First-principles data

In the lab, Rb2PdC2 (P-3m1) shows a volume of 26.30 Å³/atom (diffraction). PET-MAD-S 1.6+D3(BJ) (machine-learned potential) predicts that Rb2PdC2 in P-3m1 has a V/N of 25.6 Å3/atom. HISS predicts that Sc2CAs in P63/mmc has a DOS near EF (about ±0.2 eV) of 0.188 states/eV per atom. LDA gives W2CuAl5 in P4/mmm a V/N of 14.1 Å3/atom. HSE06 gives Ti3Nb3W2Al4 in I4/mmm a DOS near EF (about ±0.4 eV) of 0.460 states/eV per atom, a Voigt–Reuss–Hill shear modulus of 53.24 GPa, a Hill-averaged Young's modulus of 144.3 GPa, a highest Gamma-point phonon wavenumber of the calculated cell of 344.6 1/cm, a formation energy referenced to the P4/mmm phases of Ti3WAl2 and Nb3WAl2 of -13.06 meV/atom and a Poisson's ratio νH in the Hill approximation of 0.355. HSE06+D3(BJ) gives NbSe3S8 in C2 an E_form of -0.08 eV atom⁻¹. Experiment gives unstrained Ca2Sn (Pnma) a band gap of 0.9 eV (298 K). PBEsol gives Ca2Sn in Fm-3m (same cell size and shape as Ca2Ge) a theoretical energy gap of 0.44 eV. r2SCAN+D3(BJ)-ATM predicts that MgZn3W4O16 in P2 has an average high-frequency dielectric constant of 4.697 and an orientationally averaged refractive index in the long-wavelength limit of 2.167. HSE06 predicts that NiAg in R-3m has a DOS near EF (about ±0.2 eV) of 0.470 states/eV per atom, a spin polarization ratio near the Fermi energy of -51.49 % and a largest atomic spin magnetic moment of 0.977 μB. HSE06 predicts that Pb2ZnO2Br2 in C2/m has a theoretical lowest direct bandgap of 3.375 eV. GFN1-xTB (tight binding) predicts that Al3P2As in Imm2 has a V/N of 21.4 Å3/atom. HLE16 gives Mg2SiTe4 in I-42m an average high-frequency dielectric constant of 4.913 and an orientationally averaged refractive index in the long-wavelength limit of 2.216. r2SCAN+rVV10 predicts that BaSiF in R-3m (remark: doubtful: the gap is so narrow that the bands may be crossed or inverted) has a theoretical energy gap of 0.12 eV. PBEsol predicts that HgAg2SiS4 in I-42m (remark: doubtful: two programs disagree under PBEsol) has a directionally averaged hole effective mass (harmonic mean) of 0.849 mₑ. LDA gives Al5P2AsBi2 in I-4m2 an E_form of -0.28 eV atom⁻¹. Experimentally, unstrained CuO (C2/c) has a volume of 9.85 Å³/atom (diffraction). HSE06 gives zinc-blende CuO (-1.2% strain applied along the [110] axis) a V/N of 11.2 Å3/atom. r2SCAN+rVV10 gives ordered ZrS0.5Se0.5Te in P3m1 ((0001) biaxial strain, ε∥ = -3%, ε⊥ = 0) a DOS near EF (about ±0.2 eV) of 0.216 states/eV per atom, an E_strain of 19.17 meV/atom and a mean in-plane stress σ∥ (positive = tensile) of -3.814 GPa.